Simulation summary

formula	space group	system	method	remark	result	lab value
Ga$_{2}$SeS	-	nanosheet, +2% biaxial strain in its plane	DFT (PBE)	-	strain-induced change in total energy 5.730 meV/atom; avg. in-plane σ$_{2D}$ (tension > 0) 1.641 N/m	-
ZnSiCl$_{6}$	-	nanosheet	DFT (PBEsol)	-	electron effective mass 2.47 m₀	-
In$_{6}$P$_{2}$As$_{3}$Sb	Cm	-	PET-OMAD-S (machine-learned potential)	-	isotropic shear modulus μ (Hill approximation) 24.85 GPa; isotropic Young's modulus in the Voigt–Reuss–Hill (VRH) scheme 64.63 GPa; Poisson's ratio ν$_{H}$ in the Hill approximation 0.300; H$_{V}$ (empirical estimate) 3.753 GPa; isotropic aggregate V$_{P}$ 4.021 km s⁻¹; transverse acoustic velocity v$_{T}$ in polycrystalline form 2.148 km s⁻¹	-
YCuOS	Pmm2	at 15 GPa	DFT (PBEsol)	-	lattice parameter a 3.677 Å; unit-cell parameter b 4.177 Å; c-axis length 3.830 Å; theoretical density 5.661 g/cm3; average nearest-neighbor distance 2.096 Å; longest Cu bond length in the first coordination shell 2.258 Å	-
PbCuO$_{2}$	P4/mmm	-	DFT (PBEsol)	-	theoretical density 9.338 g/cm3; average nearest-neighbor distance 2.125 Å; lattice parameter a 3.913 Å; c-axis length 3.517 Å; avg. NN distance at the Pb site (8 neighbors) 2.630 Å	-
Ti$_{3}$Co$_{3}$Ge$_{2}$Si	P$\bar{6}$	+1% biaxial strain in the (0001) plane	DFT (PBEsol)	-	average DOS within approximately ±0.2 eV of the Fermi level 0.843 states/eV per atom; strain-induced change in total energy 2.223 meV/atom; mean in-plane stress (negative in compression) 2.656 GPa	-
Ni$_{4}$TiPbO$_{8}$	F$\bar{4}$3m	on the lattice of Ni4TiGeO8	DFT (PBEsol)	without LO-TO splitting	highest optical phonon frequency at Γ 706 cm-1	-
Sr$_{4}$AlVO$_{8}$	C2/m	-	vdW-DF-cx	-	calculated band gap E$_{g}$ 1.13 eV	-
Ta$_{5}$NbN$_{6}$	Cm	-0.5% biaxial strain in the (010) plane	DFT (PBE)	-	cell volume per atom 11.5 Å^3/atom	-
KCrSe2	R-3m	+1.5% biaxial strain in the (0001) plane, other dimensions held	DFT (PBE)	-	average nearest-neighbor distance 2.783 Å; d$_{min}$(Se–first shell) 2.611 Å; longest Se bond length in the first coordination shell 2.611 Å	-
Sc$_{2}$GaN$_{3}$	P$\bar{3}$m1	+1.2% biaxial strain in the (0001) plane	DFT (r2SCAN)	-	perpendicular strain ε$_{⊥}$ along the (0001) normal -0.518 %	-
Mg$_{2}$ZnO$_{3}$	P$\bar{3}$m1	-	HSE06@PBE	-	calculated band gap E$_{g}$ 4.68 eV	-
GaAl$_{5}$P$_{3}$As$_{3}$	P3m1	-1% biaxial strain in the (0001) plane	r2SCAN+rVV10	-	calculated band gap E$_{g}$ 1.54 eV	-
CoMo$_{3}$	Immm	on the lattice of WMo3	DFT (PBEsol)	-	average DOS within approximately ±0.2 eV of the Fermi level 1.067 states/eV per atom; average Fermi velocity 3.573 10⁵ m/s; spin polarization ratio near the Fermi energy -9.71 %; maximum local spin moment 1.409 μ_B; direction-averaged Drude plasma frequency 5.367 eV; directionally averaged resistivity–mean free path product 7.316 10⁻¹⁶ Ω m²	-
Sn$_{3}$GeS$_{8}$	-	nanosheet	DFT (PBE)	-	direction-averaged hole mass m$_{h}$ (harmonic mean) 0.439 m₀	-
ZnCr2O2Se2	Cm	no spin	DFT (r2SCAN)	-	calculated band gap E$_{g}$ 0.00 eV	-
Ag3Fe2CoO6	C2/m	-	DFT (r2SCAN)	-	magnetic moment 0.00 μB/atom	-
B4N3P	Pmm2	+2.4% uniaxial strain along [010]	DFT (PBEsol)	-	average DOS within approximately ±0.2 eV of the Fermi level 0.014 states/eV per atom; strain-induced change in total energy 7.650 meV/atom; applied uniaxial stress (σ > 0 for tension) 14.06 GPa	-
HfNb$_{2}$Mo$_{3}$N$_{6}$	P3m1	-3% uniaxial strain along [1-100]	DFT (r2SCAN)	-	lattice parameter a 2.854 Å; c-axis length 17.34 Å; theoretical density 9.790 g/cm3; average nearest-neighbor distance 2.186 Å; d$_{min}$(Mo–first shell) 2.164 Å; longest Mo bond length in the first coordination shell 2.193 Å	-
GaAl$_{3}$As$_{3}$Sb	R3m	-	PET-MAD-S 1.6+D3(BJ) (machine-learned potential)	without LO-TO splitting	highest optical phonon frequency at Γ 382 cm-1	-
In$_{4}$Se$_{3}$S	P3m1	+0.5% uniaxial strain along [1-100]	PBE+D3(BJ)	-	cell volume per atom 28.3 Å^3/atom	-
KLaSn$_{2}$O$_{6}$	P4/mmm	at 2.5 GPa	DFT (r2SCAN)	-	lattice parameter a 4.034 Å; c-axis length 8.131 Å; theoretical density 6.416 g/cm3; average nearest-neighbor distance 2.175 Å; d$_{min}$(K–first shell) 2.853 Å; longest K bond length in the first coordination shell 3.045 Å	-
Ge$_{5}$SiC$_{2}$	R3m	-2% biaxial strain in the (0001) plane	DFT (PBE)	-	cell volume per atom 17.0 Å^3/atom	-
MgHgZnTe3	P3m1	-4.5% biaxial strain in the (0001) plane, other dimensions held	DFT (PBE)	-	average nearest-neighbor distance 2.689 Å; d$_{min}$(Mg–first shell) 2.717 Å; longest Mg bond length in the first coordination shell 2.742 Å	-
potassium niobate	Amm2	started as Pm	MACE-MPA-0+D3(BJ) (machine-learned potential)	-	enthalpy of formation -2.66 eV atom⁻¹	formation enthalpy = -1336 kJ/mol, or -2.769 eV/atom (orthorhombic perovskite, powder, 298 K, oxide melt solution calorimetry with thermochemical cycle)
SnGe2C	P-6m2	-	PET-OMAD-S (machine-learned potential)	-	isotropic shear modulus μ (Hill approximation) 53.52 GPa; isotropic Young's modulus in the Voigt–Reuss–Hill (VRH) scheme 133.4 GPa; elastic stiffness coefficient c$_{11}$ 158.7 GPa; elastic stiffness coefficient c$_{12}$ 59.24 GPa; elastic stiffness coefficient c$_{13}$ 36.41 GPa; elastic stiffness coefficient c$_{33}$ 210.3 GPa	-
InSbS4	Cmmm	-	MACE-MPA-0 (machine-learned potential)	-	cell volume per atom 24.2 Å^3/atom	-
TiSi$_{2}$O$_{6}$	C2	-	DFT (r2SCAN)	doubtful	electron effective mass 6.56 m₀	-
PbSnO$_{2}$	P4mm	+1.5% uniaxial strain along [110], other dimensions held	rev-vdW-DF2	-	strain-induced change in total energy 1.634 meV/atom; applied uniaxial stress (σ > 0 for tension) 2.116 GPa	-
Ti$_{2}$SiGe	Pmmm	+1.6% uniaxial strain along [100]	DFT (r2SCAN)	-	average DOS within approximately ±0.2 eV of the Fermi level 0.513 states/eV per atom	-
anatase titanium dioxide	-	+1% biaxial strain in the (001) plane	Buckingham (force field)	without LO-TO splitting	highest optical phonon frequency at Γ 785 cm-1	unstrained TiO2 (anatase, I41/amd): highest zone-centre phonon = 639 cm⁻¹ (powder, Raman)
manganese	Fm$\bar{3}$m	started as fcc	DFT (PBEsol)	-	calculated band gap E$_{g}$ 0.00 eV	Mn (phase not stated): band gap = 0 eV (a metal, no gap)